Simulation summary

GGA-PBEsol predicts that monoclinic Mo4Re [C2/m] (-0.5% biaxial strain in the (001) plane) (remark: doubtful) has a strain energy of 1.140 meV/atom.
DFT-LDA predicts that cubic K2PbClF6 [Fm-3m] has a V/N of 19.1 Å^3/atom.
WC predicts that wurtzite AlP [P63mc] (-3.6% biaxial strain in the (11-20) plane, other dimensions held) (remark: without LO-TO splitting) has a highest optical phonon frequency at Γ of 480 cm^-1.
GGA-PBE predicts that monoclinic Hf2TiCrN4 [P2/m] has a V/N of 10.5 Å^3/atom.
PBE+D3(BJ) predicts that CuPt-ordered In0.5Ga0.5As [R3m] (+2% biaxial strain in the (0001) plane) has a V/N of 26.5 Å^3/atom.
PBE+D3(BJ) gives orthorhombic ScB3N4 [Imm2] an electronic density of states near the Fermi level (within about 0.2 eV) of 0.191 states/eV per atom.
GGA-PBE gives monoclinic Cu3Al5 [Pm] (+2% uniaxial strain along [100], other dimensions held) (remark: doubtful) a strain energy of 2.891 meV/atom.
GGA-PBEsol predicts that rutile germanium oxide (-1% uniaxial strain along [100]) has a lowest optical-branch frequency at the BZ center (negative for an imaginary mode) of 151.3 cm^-1, a mean electronic dielectric constant ε∞ of 4.401 and a polarization-averaged long-wavelength refractive index of 2.098. Experiment gives unstrained GeO2 (P42/mnm) an electronic permittivity of 4.1 (in the basal plane). Experiment gives unstrained GeO2 (crystalline, 6-coordinated Ge, P42/mnm) a refractive index of 2.016 (at 589 nm, mean over crystal directions if anisotropic).
GGA-PBE gives orthorhombic BP2N [Pmm2] a formation energy per atom of 0.35 eV per atom.
GGA-PBEsol gives kotoite-type Mg3B2O6 (+1.5% biaxial strain in the (010) plane, other dimensions held) a theoretical minimum direct energy gap of 5.392 eV.
GGA-PBE gives rock-salt CrN [Fm-3m] (-2% uniaxial strain along [111]) (remark: not the ground state) a V/N of 8.9 Å^3/atom. Experiment gives unstrained CrN (Fm-3m) a volume of 8.92 Å³/atom (diffraction).
HSE06@PBE gives orthorhombic BeIBr [Ima2] (-3.6% biaxial strain in the (001) plane, other dimensions held) a theoretical band gap Eg of 5.22 eV.